First-principles data

Formula	Symmetry	Case	experiment	Theory	Remark	Calculated band gap [eV]
YLuSi2O7	C2	uniaxial strain ε = +1.6% along [001]	-	HSE06@PBE	-	6.7
Ge2SeTe	Cm	(010) in-plane biaxial strain of -1%	-	LDA	-	0.3
α-PbO2-type TiO2	-	uniaxial strain ∥ [010]: -3%, transverse dimensions constant	TiO2 (Pbcn): band gap = 3.18 eV (powder, nanostructure, valence-loss EELS and UV-VIS diffuse reflectance)	HSE	-	4.2
B5N2Sb2As	C2	-	-	GGA-PBEsol	-	0.8
HgZnSe2	P63mc	-	-	HSE	-	0.8
SnSb2S2Te2	R3m	(0001) in-plane biaxial strain of -2.4%	-	rev-vdW-DF2	doubtful: the gap is so narrow that the bands may be crossed or inverted	0.0
wurtzite ZnSe	P63mc	-	band gap = 2.83 eV (wurtzite)	HSE06@PBE	-	2.2
HfZrSe4	-	sheet, strained +2.4% along both in-plane axes	-	r²SCAN	-	1.0
InGaAl2O6	Cm	(010) in-plane biaxial strain of -3%	-	HSE	-	4.9
In2Al4NAs5	P3m1	-	-	GGA-PBEsol	-	0.0
Ga2PCl	P-6m2	-	-	rev-vdW-DF2	-	0.9
Zn2SeS	P3m1	-	-	HSE	-	2.6
PtVGeSi	Pm	-	-	GGA-PBEsol	-	0.0
KH3F4	R-3c	uniaxial strain ε = +4.5% along [1-100]	-	LDA	doubtful: it relaxed to a cell whose proportions differ from the given one's by over 8%	7.4
AuSbTe2O8	P2	-	-	GGA-PBEsol	-	0.7
WS2	-	sheet, +1.6% uniaxial strain in its plane, at right angles to a shortest lattice vector	-	HSE06@PBE	-	2.2